Simulation summary

monoclinic Sr2CaPuO6 (space group P21/c) | r²SCAN+U | atomic volume 15.0 A^3/atom
V5CrFe2 (space group I4/mmm) | r2SCAN meta-GGA | atomic volume 12.7 A^3/atom
Na2Mg3Cl8 (space group R-3m) | r2SCAN meta-GGA | atomic volume 23.4 A^3/atom
monoclinic Rb2NpCl4F2 (space group C2/m) | r²SCAN+U | atomic volume 27.3 A^3/atom
monoclinic BaSr2CoF8 (space group P2/m) | r²SCAN+U | atomic volume 15.7 A^3/atom
monoclinic AcAg2O4 (space group C2/c) | r2SCAN meta-GGA | atomic volume 14.5 A^3/atom
monoclinic Sc5HfP6 (space group C2/m) | r2SCAN meta-GGA | atomic volume 18.6 A^3/atom
monoclinic Y2Nb3Si4 (space group P21/c) | r2SCAN meta-GGA | atomic volume 18.0 A^3/atom
orthorhombic La2NiAu (space group Pmn21) | r2SCAN meta-GGA | atomic volume 25.4 A^3/atom
monoclinic RbFeH4 (space group C2/m) | r2SCAN meta-GGA | atomic volume 12.5 A^3/atom
orthorhombic Zr4Fe3Rh (space group Pmmm) | r2SCAN meta-GGA | atomic volume 16.8 A^3/atom
tetragonal YCuIn2 (space group I4/mmm) | r2SCAN meta-GGA | atomic volume 21.4 A^3/atom
rhombohedral Y8PTe3Se3 (space group R-3m) | r²SCAN+rVV10 | atomic volume 27.3 A^3/atom
rhombohedral Au2GaSb (space group R3m) | r2SCAN meta-GGA | atomic volume 21.3 A^3/atom
trigonal dititanium nitride (space group P-31m) | r2SCAN meta-GGA | atomic volume 12.2 A^3/atom; vs expt.: Ti2N (I41/amd): volume 12.58 Å³/atom (diffraction)
La4GePS2 (space group P2/m) | r²SCAN+rVV10 | atomic volume 27.4 A^3/atom
monoclinic Ca8PdIn2 (space group C2/m) | r2SCAN meta-GGA | atomic volume 32.0 A^3/atom
monoclinic RbAgHfS3 (space group P21/m) | r2SCAN meta-GGA | atomic volume 24.6 A^3/atom
orthorhombic Sr2In (space group Cmcm) | r2SCAN meta-GGA | atomic volume 40.3 A^3/atom
trigonal CsNaNpI6 (space group P-31c) | r²SCAN+U | atomic volume 53.4 A^3/atom
trigonal RbMnNpBr6 (space group P-31c) | r²SCAN+U+rVV10 | atomic volume 36.5 A^3/atom
orthorhombic Ag6InBi (space group Pmm2) | r2SCAN meta-GGA | atomic volume 19.5 A^3/atom
monoclinic PbBiBS4 (space group P21) | r²SCAN+rVV10 | atomic volume 23.3 A^3/atom
monoclinic KFePt3O8 (space group Cm) | r2SCAN meta-GGA | atomic volume 12.1 A^3/atom